Relaxed structures from a DFT study of interstitial Pd in Y3Al5O12 (Ia-3d)

They can include metastable forms and reference structures, such as a clean host or a free molecule. Learned potentials proposed many of the starting structures, and made any amorphous part.

A periodic cell (Al20O48PdY12, charge +2), relaxed in r2SCAN with forces of up to 0.31 eV/Å left:
81
Lattice="6.0052 6.0052 -6.0052 6.0052 6.0052 6.0052 6.0052 -6.0052 -6.0052" pbc="T T T"
O 11.52 0.254 -10.265
Pd 11.159 2.074 -9.652
Al 10.421 -0.237 -8.907
O 13.029 2.341 -8.77
O 9.319 1.063 -8.306
Al 12.01 3.062 -7.459
O 8.384 3.373 -7.214
O 7.757 -0.522 -6.457
O 11.417 1.813 -6.389
O 12.643 4.238 -6.359
O 6.64 -4.143 -6.288
Al 9.203 -1.479 -6.094
Y 8.98 1.493 -5.974
Al 9.006 4.498 -5.995
Y 15.009 4.483 -5.977
Al 11.999 6.005 -5.984
O 6.632 1.813 -5.674
O 10.28 -0.307 -5.415
O 7.788 5.637 -5.408
O 13.779 6.349 -5.384
O 8.786 -2.644 -4.828
Y 6.716 -2.362 -4.781
O 14.369 2.6 -4.8
O 9.606 3.36 -4.793
Al 6.001 2.996 -4.514
Y 11.992 2.996 -4.486
O 6.345 -0.348 -4.2
O 12.375 0.622 -4.222
O 11.603 5.392 -4.217
O 8.659 1.238 -3.583
O 15.286 4.701 -3.636
O 9.35 7.219 -3.567
O 4.788 2.382 -3.394
O 7.22 3.59 -3.376
O 13.186 8.381 -3.348
Y 10.509 0.006 -3.016
Y 4.47 0.072 -3.009
Al 9.018 3.005 -2.996
Y 7.506 5.928 -3.029
Al 10.489 5.999 -2.993
Y 13.463 5.962 -3.025
Al 7.51 0.097 -2.944
O 4.756 -2.287 -2.604
O 10.778 2.38 -2.623
O 13.188 3.584 -2.613
O 8.547 -1.272 -2.516
O 2.616 1.217 -2.384
O 9.366 4.778 -2.394
O 5.648 5.341 -1.756
O 11.636 6.63 -1.799
O 6.362 0.628 -1.743
Y 6.028 2.975 -1.496
Al 11.961 2.986 -1.488
Y 12.016 9.029 -1.487
O 3.657 3.366 -1.293
O 8.411 2.639 -1.187
O 9.547 8.645 -1.241
O 4.223 -0.395 -0.619
O 10.202 0.362 -0.633
O 7.782 6.361 -0.645
O 11.356 4.264 -0.383
Y 3.04 1.455 -0.039
Al 8.969 1.459 -0.014
Y 8.999 4.51 0.011
Al 6.035 6.026 0
Al 11.943 6.125 -0.043
Al 8.965 7.505 -0.022
O 11.386 10.181 0.329
O 5.38 1.783 0.391
O 6.622 4.21 0.38
O 10.192 6.403 0.584
O 9.473 2.524 1.323
Al 6.007 3.002 1.501
O 8.604 4.804 2.387
O 4.864 3.652 2.681
Al 3.178 2.995 2.992
Al 8.819 3.079 3.043
Al 7.487 6.031 2.995
Al 8.966 8.964 2.98
O 6.376 5.436 4.22
Al 6.004 5.983 5.961

A periodic cell (Al20O48PdY12, charge +4), relaxed in r2SCAN with forces of up to 0.37 eV/Å left:
81
Lattice="6.0052 6.0052 -6.0052 6.0052 6.0052 6.0052 6.0052 -6.0052 -6.0052" pbc="T T T"
O 11.774 0.805 -10.258
O 13.107 2.376 -8.551
O 10.779 3.345 -8.634
Pd 11.282 1.371 -8.416
Al 10.047 -0.921 -8.234
O 9.438 0.776 -8.121
Al 12.122 3.336 -7.427
O 8.44 3.317 -7.275
O 9.663 -2.344 -7.246
O 7.752 -0.388 -6.517
O 11.387 1.906 -6.475
O 6.648 -4.191 -6.43
O 12.706 4.349 -6.238
Al 9.038 4.482 -6.066
Y 15.063 4.533 -5.981
Y 8.875 1.516 -5.889
Al 8.968 -1.451 -5.835
O 6.577 1.808 -5.606
O 7.827 5.637 -5.462
O 10.259 -0.313 -5.423
O 13.794 6.453 -5.374
O 14.336 2.57 -4.855
O 8.41 -2.687 -4.757
O 9.608 3.379 -4.8
Y 6.068 -2.918 -4.645
Al 5.985 3.044 -4.494
Y 11.969 3.033 -4.466
O 6.331 -0.628 -4.186
O 12.374 0.64 -4.209
O 11.597 5.444 -4.228
O 15.267 4.673 -3.684
O 8.628 1.201 -3.595
O 9.347 7.218 -3.592
O 7.239 3.594 -3.367
O 13.239 8.423 -3.379
O 4.775 2.466 -3.319
Y 7.603 5.851 -3.16
Y 4.505 0.185 -3.09
Al 14.874 2.921 -3.146
Y 13.438 6.056 -3.119
Al 7.505 -0.016 -3.007
Y 10.503 0.013 -2.962
Al 9.05 2.988 -3
Al 10.505 6.029 -2.979
Al 9.093 8.997 -3.004
O 10.791 2.372 -2.652
O 13.185 3.615 -2.676
O 8.586 -1.271 -2.414
O 2.624 1.284 -2.363
O 9.415 4.77 -2.404
O 6.382 0.595 -1.789
O 5.7 5.493 -1.823
O 11.663 6.647 -1.804
Y 6.211 2.827 -1.479
Al 11.988 3.016 -1.537
Y 11.999 9.022 -1.485
O 8.456 2.623 -1.214
O 9.611 8.657 -1.236
O 4.258 -0.42 -0.702
O 10.241 0.39 -0.596
O 7.773 6.348 -0.627
O 11.382 4.238 -0.413
Al 12.02 0.025 -0.055
Al 8.984 7.499 -0.067
Al 5.995 0.054 0.032
Y 3.006 1.486 -0.026
Al 9.05 1.522 0.044
Y 9.052 4.524 -0.05
Al 11.983 6.033 -0.025
Al 6.1 5.954 0.12
O 6.623 4.186 0.338
O 5.345 1.801 0.356
O 11.426 10.277 0.389
O 10.225 6.412 0.574
O 9.588 2.677 1.271
Al 5.99 3.003 1.492
O 8.68 4.906 2.4
O 4.802 3.631 2.62
Al 8.875 3.196 2.92
Al 7.5 6.067 3.026
O 6.386 5.402 4.205

A periodic cell (Al20O48PdY12), relaxed in r2SCAN with forces of up to 0.15 eV/Å left:
81
Lattice="6.0052 6.0052 -6.0052 6.0052 6.0052 6.0052 6.0052 -6.0052 -6.0052" pbc="T T T"
O 11.766 0.07 -10.157
Al 9 -3.006 -8.982
Al 10.501 -0.151 -8.858
O 13.254 2.388 -8.641
O 9.347 1.106 -8.231
Al 12.001 2.992 -7.522
O 8.428 3.382 -7.191
O 7.784 -0.416 -6.541
O 11.424 1.787 -6.371
O 12.614 4.2 -6.378
O 6.683 -4.197 -6.306
Al 9.089 -1.478 -6.011
Y 9.006 1.505 -5.974
Al 9.062 4.507 -6
Y 15.016 4.502 -5.99
Al 6.069 5.937 -6.02
Al 12.019 5.989 -5.992
O 6.63 1.806 -5.634
O 10.252 -0.339 -5.374
O 7.859 5.636 -5.428
O 13.774 6.327 -5.412
O 8.568 -2.615 -4.771
O 14.408 2.631 -4.766
O 9.651 3.378 -4.781
Y 6.388 -2.633 -4.494
Al 6.01 3.027 -4.503
Y 12.022 3.006 -4.487
Pd 4.589 -4.355 -4.447
O 6.4 -0.452 -4.201
O 12.394 0.637 -4.192
O 11.649 5.392 -4.206
O 8.677 1.231 -3.601
O 15.344 4.749 -3.566
O 9.41 7.222 -3.59
O 4.809 2.417 -3.358
O 7.241 3.618 -3.393
O 13.175 8.366 -3.249
Y 4.501 0.036 -2.979
Y 10.525 -0.011 -2.996
Al 7.537 0.069 -2.96
Al 9.027 3.014 -3.019
Y 7.552 6 -2.957
Al 10.53 6 -2.996
Y 13.511 5.996 -2.974
Al 9.072 8.996 -2.963
O 4.814 -2.325 -2.659
O 10.805 2.404 -2.604
O 13.216 3.597 -2.593
O 8.606 -1.229 -2.427
O 2.65 1.251 -2.358
O 9.401 4.791 -2.391
O 6.396 0.63 -1.756
O 11.638 6.598 -1.764
O 5.681 5.354 -1.682
Y 6.033 3.016 -1.479
Al 12.005 2.987 -1.451
Y 11.992 8.989 -1.476
O 8.375 2.656 -1.295
O 3.644 3.388 -1.211
O 9.609 8.633 -1.199
O 10.16 0.329 -0.721
O 4.257 -0.358 -0.601
O 7.803 6.392 -0.583
O 11.398 4.24 -0.336
Al 8.888 1.482 -0.11
Y 3.047 1.491 0.014
Y 9.015 4.546 -0.027
Al 6.029 6.014 0.048
Al 12.005 6.062 -0.003
Al 9.011 7.518 0.029
O 11.378 10.17 0.307
O 5.434 1.796 0.398
O 6.628 4.231 0.426
O 10.233 6.401 0.625
O 9.014 2.775 1.176
Al 6.047 2.999 1.542
O 8.642 4.859 2.474
O 4.82 3.619 2.67
Al 7.512 6.06 3.04
Al 8.924 3.089 3.058
O 6.392 5.419 4.231

A periodic cell (Al20O48PdY12, charge +3, atomic moments summing to 1 μB), relaxed in r2SCAN with forces of up to 0.27 eV/Å left:
81
Lattice="6.0052 6.0052 -6.0052 6.0052 6.0052 6.0052 6.0052 -6.0052 -6.0052" pbc="T T T"
O 11.802 0.774 -10.287
O 13.119 2.446 -8.573
Pd 11.309 1.366 -8.456
Al 10.086 -0.929 -8.247
O 9.44 0.743 -8.128
Al 12.066 3.356 -7.46
O 9.615 -2.359 -7.264
O 8.452 3.327 -7.271
O 7.737 -0.384 -6.524
O 11.37 1.914 -6.498
O 6.652 -4.184 -6.435
O 12.69 4.344 -6.251
Al 9.046 4.486 -6.056
Y 15.051 4.531 -5.983
Al 8.95 -1.453 -5.854
Y 8.901 1.51 -5.918
O 6.584 1.812 -5.622
O 7.824 5.626 -5.466
O 10.252 -0.333 -5.43
O 13.798 6.45 -5.362
O 14.335 2.567 -4.85
O 8.409 -2.676 -4.757
O 9.62 3.374 -4.803
Y 6.058 -2.914 -4.619
Al 5.984 3.027 -4.493
Y 11.972 3.022 -4.489
O 6.352 -0.59 -4.209
O 12.356 0.641 -4.232
O 11.601 5.448 -4.218
O 15.279 4.658 -3.691
O 8.641 1.201 -3.603
O 9.327 7.212 -3.587
O 7.257 3.564 -3.384
O 13.262 8.422 -3.357
O 4.779 2.45 -3.317
Y 4.502 0.114 -3.056
Al 14.884 2.913 -3.136
Y 7.574 5.83 -3.148
Y 13.454 6.045 -3.09
Al 7.507 -0.003 -3.007
Y 10.502 0.003 -2.972
Al 9.053 2.982 -3.004
Al 10.496 6.029 -2.981
Al 9.057 8.994 -2.993
O 10.795 2.37 -2.651
O 13.181 3.611 -2.683
O 4.766 -2.375 -2.642
O 8.603 -1.247 -2.413
O 2.622 1.27 -2.369
O 9.413 4.762 -2.404
O 6.387 0.595 -1.78
O 5.739 5.296 -1.767
O 11.65 6.649 -1.802
Y 6.198 2.862 -1.47
Al 11.989 3.02 -1.534
Y 11.998 9.027 -1.481
O 8.46 2.62 -1.203
O 9.608 8.658 -1.228
O 4.245 -0.377 -0.653
O 10.239 0.388 -0.596
O 7.772 6.35 -0.638
O 11.376 4.238 -0.407
Al 8.98 7.497 -0.065
Al 12.02 0.029 -0.043
Al 5.997 0.057 0.042
Y 2.992 1.493 -0.019
Y 9.044 4.529 -0.041
Al 11.982 6.038 -0.019
Al 9.055 1.519 0.056
Al 6.091 5.925 0.088
O 5.357 1.809 0.367
O 6.66 4.174 0.387
O 11.423 10.265 0.388
O 10.22 6.41 0.58
O 9.608 2.674 1.283
Al 6.006 2.994 1.516
O 8.634 4.916 2.367
O 4.798 3.611 2.631
Al 8.913 3.23 2.933
Al 7.482 6.079 3.008
O 6.38 5.411 4.202

A periodic cell (Al20O48PdY12, charge +4), relaxed in r2SCAN with forces of up to 0.23 eV/Å left:
81
Lattice="6.0052 6.0052 -6.0052 6.0052 6.0052 6.0052 6.0052 -6.0052 -6.0052" pbc="T T T"
O 11.647 0.593 -10.189
Al 10.464 0.002 -9.007
Al 9.026 -2.869 -8.934
O 13.188 2.43 -8.607
O 9.323 1.212 -8.397
Al 11.946 3.046 -7.513
O 8.371 3.503 -7.159
O 7.75 -0.356 -6.655
O 11.3 1.833 -6.415
O 12.572 4.243 -6.351
O 6.588 -4.238 -6.345
Al 8.941 -1.469 -5.998
Al 11.872 0.016 -6.029
Y 8.947 1.455 -5.968
Y 14.98 4.533 -6.01
Al 17.868 6.041 -5.946
Al 9.162 4.466 -5.755
O 6.572 1.797 -5.636
O 7.802 5.619 -5.639
O 10.143 -0.349 -5.392
O 13.778 6.392 -5.346
O 8.35 -2.585 -4.769
O 9.629 3.276 -4.685
Y 6.004 -2.988 -4.512
Al 5.982 3.025 -4.492
Y 11.884 3.062 -4.492
O 12.19 0.726 -4.3
O 11.495 5.427 -4.292
O 6.409 -0.593 -4.219
O 8.622 1.221 -3.597
O 15.335 4.799 -3.635
O 9.284 7.223 -3.616
O 7.209 3.66 -3.388
O 4.751 2.422 -3.337
O 13.236 8.494 -3.33
Y 4.657 0.072 -3.084
Al 15.042 8.898 -3.056
Al 8.959 -2.942 -3.001
Al 7.533 0.001 -2.981
Y 10.503 0.02 -3.014
Al 10.445 6.03 -3.008
Y 13.445 6.024 -3.004
Al 8.968 2.965 -2.943
Y 7.443 6.069 -2.861
O 4.711 -2.354 -2.664
O 13.208 3.612 -2.676
O 10.759 2.406 -2.571
O 8.635 -1.201 -2.352
O 2.493 1.246 -2.377
O 9.318 4.819 -2.382
O 6.379 0.609 -1.773
O 5.574 5.417 -1.768
O 11.577 6.623 -1.801
Pd 2.148 -0.581 -1.658
Y 6.007 3.043 -1.481
Al 12.017 2.986 -1.494
Y 11.892 8.958 -1.498
O 8.343 2.625 -1.208
O 3.574 3.391 -1.18
O 9.591 8.683 -1.229
O 4.093 -0.389 -0.743
O 10.158 0.37 -0.581
O 7.775 6.384 -0.481
O 11.412 4.224 -0.373
Y 9.047 4.471 -0.117
Al 9.096 7.49 -0.117
Al 6.073 0.056 0.005
Al 8.96 1.516 0.012
Al 12.018 5.993 -0.019
Y 3.046 1.628 0.135
O 5.393 1.797 0.379
O 6.582 4.268 0.375
O 11.336 10.231 0.392
O 10.219 6.355 0.613
O 9.573 2.683 1.199
O 8.381 8.343 1.308
Al 6.003 3.055 1.514
Al 7.84 6.731 2.036
O 8.55 5.074 2.408
O 4.741 3.594 2.619
O 6.234 5.331 4.265

A periodic cell (Al20O48PdY12, charge +3, atomic moments summing to 0.9 μB), relaxed in r2SCAN with forces of up to 0.18 eV/Å left:
81
Lattice="6.0052 6.0052 -6.0052 6.0052 6.0052 6.0052 6.0052 -6.0052 -6.0052" pbc="T T T"
O 11.652 0.635 -10.237
Al 10.548 -0.02 -9.017
Al 9.061 2.978 -8.866
O 13.262 2.379 -8.614
O 9.461 1.166 -8.319
Al 12.015 2.945 -7.501
O 8.481 3.355 -7.139
O 7.762 -0.352 -6.615
O 11.402 1.748 -6.35
O 12.633 4.149 -6.367
O 6.664 -4.222 -6.347
Al 8.877 -1.542 -6.131
Al 12.009 5.834 -6.065
Al 5.995 0.018 -5.986
Y 9.013 1.496 -5.986
Y 15.072 4.439 -5.966
Al 6.075 5.959 -5.988
Al 9.058 4.492 -5.948
O 6.638 1.768 -5.653
O 13.811 6.407 -5.459
O 10.287 -0.669 -5.416
O 7.828 5.611 -5.363
O 8.526 -2.647 -4.804
O 14.395 2.61 -4.777
O 9.693 3.352 -4.77
Al 6.033 2.983 -4.551
Y 6.146 -2.993 -4.474
Y 12.037 2.968 -4.463
O 11.697 5.453 -4.253
O 6.41 -0.619 -4.211
O 12.361 0.549 -4.228
O 8.681 1.185 -3.626
O 15.397 4.775 -3.61
O 9.398 7.244 -3.608
O 4.806 2.38 -3.42
O 7.256 3.584 -3.425
O 13.34 8.249 -3.061
Y 4.503 -0.032 -3.025
Al 7.519 0.002 -2.987
Al 9.045 3.008 -3.047
Y 7.555 5.997 -3.029
Al 10.536 6.023 -3.03
Y 10.534 0.04 -2.891
Y 13.533 5.948 -2.901
Al 9.004 8.994 -2.9
O 4.828 -2.458 -2.676
O 10.81 2.373 -2.586
O 13.244 3.592 -2.59
O 2.65 1.185 -2.425
O 9.41 4.781 -2.43
O 8.617 -1.204 -2.323
O 6.367 0.611 -1.752
O 5.7 5.383 -1.797
O 11.616 6.545 -1.754
Y 5.997 3.021 -1.671
Al 12.027 2.982 -1.474
Y 12.004 8.996 -1.512
O 8.434 2.612 -1.275
O 3.626 3.34 -1.242
O 9.633 8.626 -1.165
O 4.244 -0.363 -0.584
O 10.319 0.298 -0.625
O 7.843 6.36 -0.606
O 11.391 4.156 -0.302
Al 9.151 1.435 -0.187
Y 2.945 1.437 -0.056
Y 9.115 4.548 -0.071
Al 6.096 6.08 -0.056
Al 9.034 7.493 0.033
O 5.322 2.06 0.424
O 6.593 4.231 0.38
O 11.423 10.218 0.373
O 10.243 6.364 0.642
Pd 7.234 2.356 0.922
Al 5.018 3.734 1.101
O 9.291 2.554 1.203
O 8.664 4.726 2.409
O 4.734 3.704 2.772
Al 7.527 5.953 2.984
Al 9.013 8.969 2.974
O 6.438 5.389 4.242

A periodic cell (Al20O48PdY12, charge +2), relaxed in r2SCAN with forces of up to 0.22 eV/Å left:
81
Lattice="6.0052 6.0052 -6.0052 6.0052 6.0052 6.0052 6.0052 -6.0052 -6.0052" pbc="T T T"
O 11.386 0.221 -10.199
O 9.257 -1.142 -8.937
Al 8.934 -3.052 -8.801
O 13.118 2.325 -8.682
Al 10.483 0.135 -8.624
O 9.329 1.353 -8.315
Al 11.917 2.955 -7.529
O 8.347 3.427 -7.211
O 7.778 -0.403 -6.625
Y 14.603 4.577 -6.488
O 11.335 1.78 -6.37
O 12.478 4.183 -6.383
O 6.493 -4.235 -6.301
Al 8.996 -1.513 -5.99
Y 8.955 1.515 -5.988
Al 8.962 4.525 -5.993
Al 11.94 6.029 -5.973
O 6.65 1.711 -5.675
O 10.206 -0.36 -5.4
O 7.76 5.683 -5.38
O 13.783 6.348 -5.353
O 8.345 -2.661 -4.811
O 14.778 2.938 -4.757
O 9.577 3.4 -4.77
Y 5.984 -2.871 -4.518
Al 6.16 2.848 -4.471
Y 11.868 3.046 -4.475
Pd 16.292 4.503 -4.501
O 6.321 -0.601 -4.247
O 12.381 0.704 -4.209
O 11.602 5.394 -4.2
O 8.597 1.248 -3.62
O 9.349 7.2 -3.62
O 13.228 8.418 -3.39
O 4.891 2.328 -3.296
O 7.244 3.602 -3.33
Al 7.461 0.036 -3.089
Y 10.492 0.002 -3.068
Y 4.485 0.002 -2.962
Y 7.503 5.964 -3.02
Al 10.47 5.997 -2.984
Y 13.443 6.082 -3.003
Al 8.988 3.001 -2.948
O 4.759 -2.352 -2.641
O 8.57 -1.244 -2.618
O 10.727 2.384 -2.616
O 13.158 3.491 -2.645
O 2.614 1.202 -2.378
O 9.335 4.805 -2.36
O 6.423 0.533 -1.754
O 11.608 6.633 -1.799
O 5.736 5.437 -1.676
Y 11.995 8.964 -1.57
Al 11.945 2.967 -1.484
Y 6.042 2.992 -1.446
O 9.563 8.688 -1.286
O 8.39 2.628 -1.163
O 3.641 3.278 -1.103
O 10.155 0.284 -0.682
O 4.187 -0.352 -0.581
O 7.817 6.502 -0.487
O 11.371 4.237 -0.404
Al 9.022 1.483 0.036
Y 8.989 4.551 0.022
Al 11.997 5.987 -0.032
Al 9.1 7.597 0.029
Y 3.002 1.488 0.06
Al 6.05 6.049 0.064
O 11.721 10.124 0.264
O 5.418 1.781 0.394
O 6.631 4.257 0.414
O 10.252 6.418 0.614
O 9.642 2.624 1.234
Al 6.008 3.023 1.494
O 8.631 4.817 2.38
O 4.766 3.596 2.596
Al 2.993 2.955 2.911
Al 8.982 3.065 3.012
Al 7.494 6.021 2.976
O 6.346 5.421 4.155
Al 6.029 5.996 5.889

A periodic cell (Al20O48PdY12, charge +1, atomic moments summing to 1 μB), relaxed in r2SCAN with forces of up to 0.35 eV/Å left:
81
Lattice="6.0052 6.0052 -6.0052 6.0052 6.0052 6.0052 6.0052 -6.0052 -6.0052" pbc="T T T"
Al 11.985 0.023 -11.981
O 11.637 0.617 -10.191
Al 9.018 2.993 -8.975
Al 8.963 -2.905 -8.901
Al 10.526 0.071 -8.938
O 13.246 2.391 -8.591
O 9.361 1.246 -8.327
Al 12.004 2.984 -7.474
O 8.382 3.402 -7.227
O 7.74 -0.347 -6.599
O 12.57 4.247 -6.404
O 6.591 -4.226 -6.334
O 11.353 1.772 -6.334
Al 8.925 -1.502 -5.982
Al 11.771 -0.06 -5.951
Y 8.954 1.529 -5.989
Al 9.014 4.52 -6.027
Y 15.005 4.483 -5.966
Al 6.08 -0.1 -5.871
O 6.546 1.785 -5.678
O 10.105 -0.369 -5.352
O 7.788 5.635 -5.424
O 13.803 6.368 -5.408
O 8.361 -2.637 -4.772
O 9.591 3.352 -4.841
Al 5.949 2.984 -4.505
O 14.173 3.063 -4.526
Y 6 -3.043 -4.442
Y 11.911 3.155 -4.426
O 11.713 5.443 -4.274
O 12.347 0.568 -4.217
O 6.412 -0.643 -4.146
O 8.613 1.218 -3.595
O 9.379 7.233 -3.635
O 15.4 4.874 -3.488
O 4.734 2.428 -3.35
O 7.189 3.563 -3.379
O 13.206 8.399 -3.357
Al 10.483 5.943 -3.195
Y 7.523 5.904 -3.113
Al 8.998 -2.963 -3.025
Y 4.495 0.043 -2.99
Al 7.513 0 -2.95
Al 8.989 2.967 -3.011
Y 13.531 6.011 -2.987
Y 10.477 0.021 -2.948
O 4.778 -2.411 -2.606
O 10.784 2.339 -2.607
O 9.47 4.675 -2.637
O 13.138 3.74 -2.452
O 8.644 -1.207 -2.365
O 2.593 1.265 -2.389
O 6.367 0.653 -1.789
O 11.379 6.589 -1.767
O 5.675 5.457 -1.735
Y 6.004 3.018 -1.5
Y 12.094 9.179 -1.517
Al 11.944 2.99 -1.435
O 9.738 8.723 -1.262
O 8.404 2.653 -1.184
O 3.601 3.405 -1.166
O 8.35 6.159 -1.094
Al 9.896 7.059 -0.859
O 4.209 -0.332 -0.602
O 10.221 0.371 -0.592
O 11.366 4.184 -0.275
Al 6.029 0.028 -0.039
Y 2.977 1.517 -0.007
Al 9.007 1.489 0.013
Y 8.994 4.438 0.13
O 5.41 1.813 0.36
O 6.594 4.276 0.381
Pd 7.895 7.474 0.378
O 11.405 10.251 0.398
O 10.337 6.31 0.661
O 9.597 2.578 1.272
Al 5.998 3.015 1.5
O 8.628 4.799 2.428
O 4.797 3.654 2.613
Al 7.501 6.029 3.025
O 6.367 5.434 4.234

A periodic cell (Al20O48PdY12, charge +1, atomic moments summing to 1 μB), relaxed in r2SCAN with forces of up to 0.42 eV/Å left:
81
Lattice="6.0052 6.0052 -6.0052 6.0052 6.0052 6.0052 6.0052 -6.0052 -6.0052" pbc="T T T"
O 11.624 0.539 -10.233
Al 10.516 -0.09 -9.023
Al 9.158 2.792 -8.993
O 13.173 2.354 -8.684
O 9.387 1.095 -8.396
Al 11.987 2.977 -7.534
O 8.592 3.323 -7.266
O 7.775 -0.416 -6.603
O 11.355 1.772 -6.424
O 12.603 4.186 -6.407
O 6.611 -4.164 -6.301
Al 9.01 -1.517 -6
Al 6.015 -0.113 -5.976
Al 11.961 -0.031 -6.027
Y 8.991 1.466 -5.992
Al 9.029 4.487 -6.012
Y 14.956 4.495 -6.007
O 6.635 1.722 -5.623
O 10.204 -0.383 -5.376
O 7.777 5.593 -5.435
O 13.764 6.341 -5.404
O 8.4 -2.652 -4.797
O 9.589 3.35 -4.787
O 14.353 2.579 -4.74
Y 6.003 -3.017 -4.51
Al 6.031 3.003 -4.533
Y 11.94 3.008 -4.529
O 12.302 0.698 -4.3
O 11.619 5.352 -4.263
O 6.365 -0.64 -4.212
O 15.373 4.746 -3.656
O 8.627 1.201 -3.606
O 9.379 7.187 -3.588
O 4.809 2.412 -3.404
O 7.216 3.599 -3.387
O 13.203 8.235 -3.394
Al 10.463 5.892 -3.065
Al 8.905 -3.017 -3.035
Y 4.517 0.024 -3.011
Al 7.5 -0.017 -3.007
Y 10.491 0.029 -2.993
Al 3.032 3.029 -2.994
Al 8.981 2.978 -2.997
Y 13.501 5.902 -3.012
Y 7.493 5.975 -3.008
O 4.785 -2.417 -2.682
O 10.767 2.392 -2.62
O 13.197 3.583 -2.63
O 8.63 -1.233 -2.417
O 2.722 1.318 -2.354
O 9.33 4.742 -2.404
O 6.38 0.591 -1.793
O 5.631 5.347 -1.795
O 11.615 6.371 -1.812
Y 6 2.981 -1.511
Al 11.986 2.983 -1.488
Y 11.461 8.472 -1.344
O 8.377 2.616 -1.204
O 3.629 3.402 -1.217
O 9.344 8.594 -1.216
O 4.211 -0.386 -0.637
O 10.187 0.344 -0.583
O 7.729 6.308 -0.609
O 11.353 4.172 -0.335
Al 5.985 -0.03 -0.03
Al 11.992 0.023 0.007
Y 2.984 1.487 -0.026
Al 8.967 1.478 0.004
Y 8.996 4.492 -0.014
Al 8.872 7.453 0.041
O 5.357 1.737 0.34
O 11.383 10.148 0.258
O 6.554 4.172 0.394
O 10.249 6.451 0.494
O 9.569 2.604 1.237
Al 5.949 2.918 1.48
O 8.658 5.075 2.219
O 4.752 3.517 2.67
Al 7.549 6.349 2.853
Pd 6.943 4.102 3.517
O 6.418 5.91 4.198

A periodic cell (Al20O48PdY12, charge +2), relaxed in r2SCAN with forces of up to 0.39 eV/Å left:
81
Lattice="6.0052 6.0052 -6.0052 6.0052 6.0052 6.0052 6.0052 -6.0052 -6.0052" pbc="T T T"
O 11.627 0.6 -10.212
Al 10.518 0.073 -8.95
Al 9.021 2.991 -8.97
Al 8.977 -2.89 -8.882
O 13.199 2.376 -8.62
O 9.359 1.244 -8.324
Al 11.984 2.992 -7.488
O 8.38 3.395 -7.217
O 7.768 -0.337 -6.572
O 12.573 4.25 -6.424
O 6.599 -4.229 -6.35
O 11.346 1.77 -6.348
Al 8.953 -1.492 -5.954
Al 11.801 -0.056 -5.997
Y 8.974 1.535 -5.972
Al 9.011 4.527 -6.03
Y 15.013 4.537 -5.951
Al 6.107 -0.108 -5.841
O 6.556 1.778 -5.661
O 7.776 5.634 -5.439
O 13.803 6.38 -5.411
O 10.157 -0.367 -5.301
O 8.37 -2.636 -4.762
O 9.586 3.387 -4.812
Y 5.981 -3.053 -4.458
Al 5.948 2.993 -4.504
O 14.166 3.099 -4.517
O 12.602 0.682 -4.397
Y 11.906 3.165 -4.446
O 11.724 5.429 -4.295
O 6.418 -0.646 -4.125
O 8.625 1.217 -3.578
O 9.34 7.216 -3.589
O 15.396 4.876 -3.503
O 4.732 2.437 -3.355
O 7.194 3.575 -3.376
O 13.215 8.41 -3.359
Al 10.489 5.943 -3.252
Y 7.49 5.895 -3.117
Al 8.929 -2.988 -3.006
Y 4.507 0.04 -2.986
Y 10.475 0.002 -2.954
Al 8.997 2.981 -2.994
Y 13.532 6.017 -2.981
Al 7.518 0.004 -2.931
O 4.766 -2.403 -2.614
O 10.809 2.328 -2.632
O 9.484 4.72 -2.555
O 13.153 3.752 -2.46
O 2.615 1.283 -2.389
O 8.657 -1.214 -2.347
O 6.369 0.669 -1.782
O 11.398 6.642 -1.835
O 5.656 5.445 -1.747
Y 5.996 3.017 -1.489
Y 12.141 9.141 -1.496
Al 11.96 2.994 -1.447
O 8.412 2.662 -1.182
O 3.616 3.422 -1.152
O 9.437 8.569 -1.077
O 8.205 6.143 -1.003
Al 9.883 6.894 -0.961
O 4.205 -0.328 -0.605
O 10.23 0.381 -0.615
O 11.384 4.186 -0.284
Al 6.028 0.029 -0.047
Al 11.99 0.031 0.004
Y 2.967 1.523 -0.022
Al 9.011 1.489 0.005
Y 8.971 4.402 0.173
Pd 8.004 7.628 0.308
O 5.384 1.802 0.385
O 6.549 4.266 0.423
O 11.4 10.239 0.352
O 10.336 6.268 0.605
O 9.604 2.562 1.275
Al 5.958 2.998 1.539
O 8.651 4.797 2.43
O 4.754 3.563 2.73
Al 7.548 6.05 2.996
O 6.371 5.453 4.154
